Computed values

Ag2NiSn [Pm] was studied in MACE-MPA-0 (machine-learned potential) (remark: without LO-TO splitting), where its highest Γ-point phonon frequency equals 188 cm-1. Sc6YN7 [Immm] was studied in SevenNet-0+D3(BJ) (machine-learned potential) (remark: without LO-TO splitting), where its highest Γ-point phonon frequency equals 652 cm-1. Within DFT (PBE), BC2N [P2221] (-2.4% biaxial strain in the (010) plane) (remark: without LO-TO splitting) is found to have a highest Γ-point phonon frequency of 1273 cm-1. InAl5N6 [P3m1] (at 20 GPa) was studied in DFT (PBEsol) (remark: without LO-TO splitting), where its highest Γ-point phonon frequency equals 922 cm-1. ordered Si0.625Ge0.375 [P-43m] (-2.25% uniaxial strain along [110], other dimensions held) was studied in SevenNet-0 (machine-learned potential) (remark: without LO-TO splitting), where its highest Γ-point phonon frequency equals 379 cm-1. Li2HOI [Pnma] was studied in DFT (PBEsol) (remark: without LO-TO splitting), where its highest Γ-point phonon frequency equals 3504 cm-1. A free-standing 2D crystal of ordered GaSe0.5S0.5 was studied in CHGNet 0.3.0 (machine-learned potential) (remark: without LO-TO splitting), where its highest Γ-point phonon frequency equals 243 cm-1. NiAs-type RhBi [P63/mmc] was studied in CHGNet 0.3.0 (machine-learned potential) (remark: without LO-TO splitting), where its highest Γ-point phonon frequency equals 142 cm-1. Within DFT-LDA, InCuAl2O4 [P-6m2] (remark: without LO-TO splitting) is found to have a highest Γ-point phonon frequency of 817 cm-1. WRu3 [Pmmm] was studied in DFT-LDA (remark: without LO-TO splitting), where its highest Γ-point phonon frequency equals 213 cm-1. MoGeHf [I4mm] was studied in MACE-MPA-0 (machine-learned potential) (remark: without LO-TO splitting), where its highest Γ-point phonon frequency equals 200 cm-1. RuFeTe2Se2 [P2/m] was studied in r2SCAN meta-GGA (remark: doubtful; without LO-TO splitting), where its highest Γ-point phonon frequency equals 296 cm-1. Within DFT (PBE), Si2N2O [Cmc21] (-0.5% uniaxial strain along [001]) (remark: without LO-TO splitting) is found to have a highest Γ-point phonon frequency of 1041 cm-1. Within Stillinger-Weber (force field), Zn2STe [R3m] (-1.6% biaxial strain in the (0001) plane) (remark: without LO-TO splitting) is found to have a highest Γ-point phonon frequency of 429 cm-1. FeCo2Pt [Cm] was studied in SevenNet-l3i5 (machine-learned potential) (remark: without LO-TO splitting), where its highest Γ-point phonon frequency equals 296 cm-1. Cd2SbNbAs4 [Pmm2] was studied in DFT (PBEsol) (remark: without LO-TO splitting), where its highest Γ-point phonon frequency equals 291 cm-1. alpha-Sn [Fd-3m] was studied in r2SCAN meta-GGA (remark: without LO-TO splitting), where its highest Γ-point phonon frequency equals 190 cm-1. When Sn (alpha-Sn, diamond structure, Fd-3m) is measured, the highest zone-centre phonon is 197 cm⁻¹ (film, Raman spectroscopy). hcp Cd [P63/mmc] (+2.25% uniaxial strain along [11-20]) was studied in PET-MAD-S 1.6 (machine-learned potential) (remark: without LO-TO splitting), where its highest Γ-point phonon frequency equals 93 cm-1. Within PET-OMat-S (machine-learned potential), alpha-Ga (-2% uniaxial strain along [010]) (remark: without LO-TO splitting) is found to have a highest Γ-point phonon frequency of 223 cm-1. In the lab, unstrained Ga (Cmce) shows a highest zone-centre phonon of 246 cm⁻¹ (Raman scattering). ordered Si0.5Ge0.25Sn0.25 [P-4m2] (+1.2% biaxial strain in the (001) plane) was studied in PET-OMat-S (machine-learned potential) (remark: without LO-TO splitting), where its highest Γ-point phonon frequency equals 357 cm-1. A free-standing 2D crystal of WSSe (-1% biaxial strain in its plane) was studied in Stillinger-Weber (force field) (remark: without LO-TO splitting), where its highest Γ-point phonon frequency equals 482 cm-1. Within PET-OMat-S (machine-learned potential), AgCrS2 [R3m] (-1% biaxial strain in the (0001) plane) (remark: without LO-TO splitting) is found to have a highest Γ-point phonon frequency of 369 cm-1. Within DFT (PBEsol), ThY [Pm-3m] (remark: without LO-TO splitting) is found to have a highest Γ-point phonon frequency of 131 cm-1. Within PET-MAD-S 1.6 (machine-learned potential), Li2CuBi [Fm-3m] (at 8 GPa) (remark: without LO-TO splitting) is found to have a highest Γ-point phonon frequency of 398 cm-1. Within PET-OMat-S (machine-learned potential), GeMg2Se3 [P-3m1] (remark: without LO-TO splitting) is found to have a highest Γ-point phonon frequency of 300 cm-1. Within MACE-MPA-0+D3(BJ) (machine-learned potential), anatase TiO2 [I41/amd] (remark: without LO-TO splitting) is found to have a highest Γ-point phonon frequency of 566 cm-1. Experimentally, TiO2 (I41/amd) has a highest zone-centre phonon of 639 cm⁻¹ (anatase, powder, Raman). A free-standing 2D crystal of TiSeTe was studied in DFT (PBEsol) (remark: without LO-TO splitting), where its highest Γ-point phonon frequency equals 311 cm-1. Within GFN1-xTB (tight binding), wurtzite GaN (+2.4% biaxial strain in the (0001) plane) (remark: without LO-TO splitting) is found to have a highest Γ-point phonon frequency of 453 cm-1. In experiments on unstrained GaN (P63mc), the highest zone-centre phonon is 692 cm⁻¹ (300 K, inelastic x-ray scattering). Zr3Si3N8 [P-6] was studied in PET-MAD-S 1.6+D3(BJ) (machine-learned potential) (remark: without LO-TO splitting), where its highest Γ-point phonon frequency equals 995 cm-1. alpha-quartz SiO2 [P3121] (-0.5% biaxial strain in the (0001) plane) was studied in PET-OMat-S (machine-learned potential) (remark: without LO-TO splitting), where its highest Γ-point phonon frequency equals 1134 cm-1. In experiments on unstrained SiO2 (P3221), the highest zone-centre phonon is 1157 cm⁻¹ (1.5 K, infrared reflectivity fit). Au3Ag2In2Sn3 [C2/m] was studied in PET-OMat-S (machine-learned potential) (remark: without LO-TO splitting), where its highest Γ-point phonon frequency equals 159 cm-1. zinc-blende AlP was studied in PBE+D3(BJ) (remark: without LO-TO splitting), where its highest Γ-point phonon frequency equals 443 cm-1. In experiments on it, the zone-centre TO phonon is 54.5 meV, or 440 cm⁻¹ (zincblende).